Calculated properties

ZnCdSeTe (Pm, No. 6) was studied in HSE06@PBE, where its calculated Eg equals 0.9 eV.
Within HSE06@PBE, Ag2K2SeTe (P4mm, No. 99) is found to have a calculated Eg of 1.4 eV.
Sn2S3Se (P3m1, No. 156) (at 1 GPa) was studied in HSE06@PBE, where its calculated Eg equals 1.2 eV.
Ru3Mo2 (P-3m1, No. 164) was studied in DFT (PBEsol), where its calculated Eg equals 0.0 eV.
Within DFT (PBEsol), a sheet of MoReS4 (+1.6% uniaxial strain in its plane, at right angles to a shortest lattice vector, other dimensions held) is found to have a calculated Eg of 0.0 eV.
In2GaAlO6 (P-6m2) (+1.5% uniaxial strain along [0001]) was studied in HSE06@PBE, where its calculated Eg equals 3.4 eV.
ScAlN2 (P3m1) was studied in PW91, where its calculated Eg equals 3.3 eV.
Within mBJ, GaAlN2 (P3m1) (+1.2% biaxial strain in the (0001) plane) is found to have a calculated Eg of 3.4 eV.
O1-nickel dioxide (P-3m1, No. 164) (+1.5% biaxial strain in the (0001) plane) was studied in GW (G0W0@PBE), where its calculated Eg equals 1.4 eV.
Within HSE06 hybrid DFT, GeSiO4 (P21) (-1.2% biaxial strain in the (100) plane) is found to have a calculated Eg of 5.8 eV.
BaCaYBiO6 (F-43m) (on the lattice of BaCaYNbO6) was studied in PBE0@PBE, where its calculated Eg equals 5.0 eV.
Within MS2, BAl2AsSb2 (P3m1, No. 156) is found to have a calculated Eg of 0.4 eV.
Within DFT (PBE), LiNaH2 (P4/mmm, No. 123) (-2% biaxial strain in the (001) plane) is found to have a calculated Eg of 3.6 eV.
Within rev-vdW-DF2, Ge2SbPTe5 (P3m1, No. 156) is found to have a calculated Eg of 0.0 eV.
Within DFT (PBE), NbWCaKO6 (F-43m, No. 216) (at 2.5 GPa) is found to have a calculated Eg of 0.0 eV.
simple cubic tin (at 8 GPa) was studied in optB86b-vdW, where its calculated Eg equals 0.0 eV. In the lab, Sn (α) at ambient pressure shows a band gap of 0.0 eV (300 K, direct).
Within HSE03, SnSeTe (P-3m1) is found to have a calculated Eg of 0.0 eV.
Within revPBE, TlZr3 (Pm-3n, No. 223) is found to have a calculated Eg of 0.0 eV. Experimentally, it has a band gap of 0 eV (A15, a metal, no gap).
Cs2HfCl6 (Fm-3m) was studied in DFT (PBE), where its calculated Eg equals 4.2 eV. In experiments on Cs2HfCl6 (Fm-3m), the optical gap is 5.6 eV (powder, photoluminescence excitation maximum of the intrinsic 375 nm emission).
Cd4SSeTe2 (P3m1, No. 156) (+1.5% biaxial strain in the (0001) plane, other dimensions held) was studied in DFT (PBE), where its calculated Eg equals 0.2 eV.
wurtzite gallium(III) nitride (P63mc, No. 186) was studied in GW (G0W0@PBE), where its calculated Eg equals 2.5 eV. In experiments on it, the band gap is 3.51 eV (wurtzite, 2 K).
Within HSE06 hybrid DFT, GeSi2O6 (C2, No. 5) is found to have a calculated Eg of 6.7 eV.
tetragonal PTO was studied in GW (G0W0@PBE), where its calculated Eg equals 3.6 eV.
Zr3Mo3GaSn (R3) (+2.25% uniaxial strain along [1-100]) was studied in DFT (PBEsol), where its calculated Eg equals 0.0 eV.